First-principles data

HSE06 hybrid DFT run on LaCu2GaSn (P4/nmm), (100) surface, 8.7 Å film (remark: doubtful: it includes the strain energy of another functional's geometry) finished: γ_surf = 1.2 J/m2
DFT (PBEsol) run on NbMoAg2Al4 (#25), neutral aluminum-site vacancy (site 4 of 4), 32-atom host supercell finished: mean density of states in a window of roughly ±0.4 eV centred on EF = 0.732 states/eV per atom
DFT (PBEsol) run on YSc2N3 (#63) finished: theoretical lowest direct bandgap = 0.424 eV
r2SCAN meta-GGA run on WZ indium(III) phosphide finished: atomic volume = 26 Å³ per atom [measured: InP (F-43m): volume 25.03 Å³/atom (diffraction)]
DFT (PBEsol) run on Zr8Ga4CN3 (P-3m1), neutral Ga-on-Zr antisite (site 3 of 4), 48-atom cell finished: mean density of states in a window of roughly ±0.4 eV centred on EF = 0.353 states/eV per atom
r2SCAN meta-GGA run on GaB5P6 (#156) finished: mean density of states in a window of roughly ±0.4 eV centred on EF = 0.074 states/eV per atom
DFT (PBEsol) run on Sc4Ir2Au (#166) finished: mean density of states in a window of roughly ±0.4 eV centred on EF = 0.566 states/eV per atom
DFT (PBEsol) run on WZn6 (Fm-3m) (remark: doubtful) finished: mean density of states in a window of roughly ±0.4 eV centred on EF = 0.553 states/eV per atom
HSEsol run on Co2Ni3 (I4/mmm), (110) surface, 3.4 Å film (remark: doubtful: it includes the strain energy of another functional's geometry) finished: γ_surf = 2.0 J/m2
DFT (PBEsol) run on Ba2CuZn (1 1 0) surface (#38), slab thickness = 9.8 Å finished: γ_surf = 0.5 J/m2
MACE-MPA-0 (machine-learned potential) run on Ti4Nb3 (1 0 1) surface (#139), slab thickness = 9.7 Å finished: γ_surf = 1.9 J/m2
r2SCAN+SOC run on Mg2Sc2Au2AgZn (#115), neutral zinc-on-silver antisite defect, 32-atom host supercell finished: mean density of states in a window of roughly ±0.4 eV centred on EF = 0.476 states/eV per atom